Th3P4-type U3As4 (I-43d): theory against experiment

Net moment. Calculations give 0.857 μB/atom with r²SCAN+rVV10, 0.857 μB/atom with r²SCAN and 0.857 μB/atom with GGA-PBE. In the lab it is 0.784 μB (saturation moment per atom, Th3P4 type).

Band gap. Calculations give 0.00 eV with r²SCAN, 0.00 eV with GGA-PBE and 0.00 eV with r²SCAN+rVV10. In the lab it is 0 eV (a metal, no gap).

Formation energy. Calculations give -1.047 eV/atom with r²SCAN+rVV10, -0.766 eV/atom with GGA-PBE and -1.077 eV/atom with r²SCAN. Measurements give -720 kJ/mol, or -1.07 eV/atom (formation enthalpy, 298.15 K) and -720 kJ/mol, or -1.066 eV/atom (formation enthalpy, 298 K).